First-principles data

Q: What does rVV10 give for C₉H₁₄Br₆N₂O₄ (P2₁) (same cell size and shape as C₉H₁₄Cl₆N₂O₄)?
A: The average electron effective mass is 1.44 m₀.

Task: estimate the PBEsol+D3 result for GaInS₃ (Cmc2₁) (+1.2% (010) biaxial strain).
Answer: average electron effective mass 0.19 m₀

Q: What does GFN1-xTB (tight binding) give for Mo₂SSe₇W₂ (P3m1) (+1.5% (0001) biaxial strain) (remark: doubtful: it relaxed to a cell whose proportions differ from the given one's by over 8%)?
A: The average electron effective mass is 0.91 m₀.

Q: What does DFT-r2SCAN give for dipotassium cyanamide (I4/mmm)?
A: The average electron effective mass is 0.69 m₀.

Task: estimate the rVV10 result for C₂H₂N₄O₁₂ (P2₁/c) (-2.4% (010) biaxial strain) (remark: doubtful).
Answer: average electron effective mass 8.61 m₀

Task: estimate the DFT-PBEsol result for InO₆Sc₃ (Cm) (same cell size and shape as InGa₃O₆) (remark: doubtful).
Answer: average electron effective mass 0.78 m₀

Q: What does DFT-r2SCAN give for CsCuF₆ (R3̄) (+1.5% (101̄0) biaxial strain, out-of-plane dimension fixed) (remark: doubtful)?
A: The average electron effective mass is 3.87 m₀.

Q: What does DFT-r2SCAN give for indium(II) sulfide (Pnnm)?
A: The average electron effective mass is 0.37 m₀.
Experimentally, InS (Pnnm) has an electron mass of 0.4 m_e (orthorhombic).

Task: estimate the OFR2 result for wurtzite indium monophosphide.
Answer: average electron effective mass 0.07 m₀
As measured, InP (P63mc) has an electron mass of 0.078 m_e (nanostructure, along c, magneto-photoluminescence up to 29 T).

Task: estimate the r²SCAN+D3(BJ) result for sulfur(IV) oxide (Aea2).
Answer: average electron effective mass 2.41 m₀

Q: What does DFT-r2SCAN give for Sc4In3N7 (I4/mmm) (+0.5% biaxial strain in the (001) plane)?
A: The average electron effective mass is 0.35 m₀.

Q: What does DFT (LDA) give for AsCaGaO (P6₃mc) (shear strain of +2.25% between the [0001] and [11̄00] directions)?
A: The average electron effective mass is 0.12 m₀.

Task: estimate the DFT (LDA) result for AuBa₂BrSe₂ (R3̄m).
Answer: average electron effective mass 0.51 m₀

Q: What does GFN1-xTB (tight binding) give for Mo3S4Se2 (Cm) (+3% biaxial strain in the (001) plane, other dimensions held) (remark: doubtful: it relaxed to a cell whose proportions differ from the given one's by over 8%)?
A: The average electron effective mass is 0.84 m₀.

Q: What does r²SCAN+rVV10 give for CrCu₂S₄ (I4̄2m)?
A: The average electron effective mass is 1.56 m₀.

Q: What does rVV10 give for B₄CCl₆O (R3m) (shear strain of +4.5% between the [112̄0] and [0001] directions) (remark: doubtful: two programs disagree under rVV10)?
A: The average electron effective mass is 2.62 m₀.

Task: estimate the GAM result for ClH₄InNa₂O₄ (P4/nmm).
Answer: average electron effective mass 0.48 m₀

Q: What does r²SCAN+D3(BJ) give for BaMn₂O₈ (P3̄m1)?
A: The average electron effective mass is 1.66 m₀.

Q: What does DFT-r2SCAN give for yttrium monoaluminate (Pnma) (+1% (100) biaxial strain)?
A: The average electron effective mass is 1.79 m₀.

Q: What does r²SCAN+D3(BJ) give for C₁₀H₆O₆ (C2/c) (at p = 3 GPa)?
A: The average electron effective mass is 2.29 m₀.

Q: What does r²SCAN+D3(BJ) give for LaH2Br (R-3m) (+0.75% shear strain between [11-20] and [0001])?
A: The average electron effective mass is 2.40 m₀.

Q: What does DFT-PBEsol give for chalcopyrite silver gallium ditelluride (+0.5% (001) biaxial strain) (remark: doubtful: the gap is so narrow that the bands may be inverted)?
A: The average electron effective mass is 0.04 m₀.

Task: estimate the GLLB-SC result for CaFMgP (P4/nmm).
Answer: average electron effective mass 0.44 m₀

Q: What does BEEF-vdW give for Rb3KCu2Sb2 (Pm)?
A: The average electron effective mass is 0.24 m₀.